First-principles data

| Compound | Space group | System | Method | Remark | Result | observed |
|---|---|---|---|---|---|---|
| HfSe2 | P-3m1 | interstitial C | the study of a defect (r2SCAN+rVV10, against HSE06's band edges) | - | ΔHf of the defect at EF = E_VBM + Eg/2 in its most favorable growth limit 3.65 eV; interstitial formation energy at mid-gap (elemental reference) 3.65 eV | - |
| orthorhombic La3AsS6 | Cmc2_1, #36 | - | r²SCAN | - | crystallographic density Dx 4.12 g/cm^3; energy above the convex hull of competing phases 54 meV atom⁻¹; E_coh 5.13 eV/atom | - |
| hexagonal zirconium gallium carbide (Zr6GaC4) | P6_3/mmc, #194 | - | r²SCAN | - | formation enthalpy -0.89 eV/atom | - |
| orthorhombic Tc-Ni compound TcNi2(110) surface | Immm, #71 | without spin polarization | r²SCAN | - | work function φ 5.10 eV | - |
| B20 CoGe | P213 | - | r²SCAN | the magnetic order is undecided | site magnetic moment (max.) 0.50 Bohr magnetons; magnetization 0.00 T; magnitude of the spin polarization at the Fermi level 0.00 %; ferromagnetic stabilization energy relative to the lowest competing magnetic order -3 meV per magnetic atom | - |
| tetragonal tantalum nitride (Ta4N5) | I4/m, #87 | (001)-oriented surface | GGA-PBEsol | - | surface energy σ 1.60 J m-2 | - |
| CsCl-type LaAg | - | - | r²SCAN | - | volume per atom 27.8 Å³ per atom | volume = 26.58 Å³/atom (diffraction) |
| orthorhombic Mg2(BO3)F | Pnma, #62 | - | r²SCAN | - | volume per atom 9.7 Å³ per atom | volume = 9.69 Å³/atom (diffraction) |
| orthorhombic Ba2GeO4 | Pnma, #62 | - | r²SCAN | - | formation enthalpy -2.72 eV/atom | - |
| cubic beryllium telluride (BeTe) | F-43m, #216 | - | G0W0 from r2SCAN | - | bandgap calculated with G0W0 3.24 eV | band gap = 2.8 eV |
| CaYMg6 | Amm2 | - | r²SCAN | - | magnetic moment 0.00 μB per atom | - |
| rhombohedral In2SeS | R3m, #160 | - | r²SCAN | - | conduction-band effective mass 0.15 m_0 | - |
| monoclinic Cu16Hg7SnGe8S32 | Cm, #8 | - | r2SCANh | - | formation enthalpy -0.41 eV/atom | - |
| Na2Sr6Ni | Fm-3m | - | r2SCAN+rVV10 | - | crystallographic density Dx 2.52 g/cm^3; energy above the convex hull of competing phases 37 meV atom⁻¹; E_coh 2.06 eV/atom; N(EF) 0.67 per eV per atom | - |
| CuCdGaS3 | Cm | - | r²SCAN | - | crystallographic density Dx 4.58 g/cm^3; energy above the convex hull of competing phases 28 meV atom⁻¹; E_coh 3.48 eV/atom | - |
| Ti2CN | R-3m | (10-14) surface | r2SCAN+rVV10 | - | surface energy σ 1.87 J m-2 | - |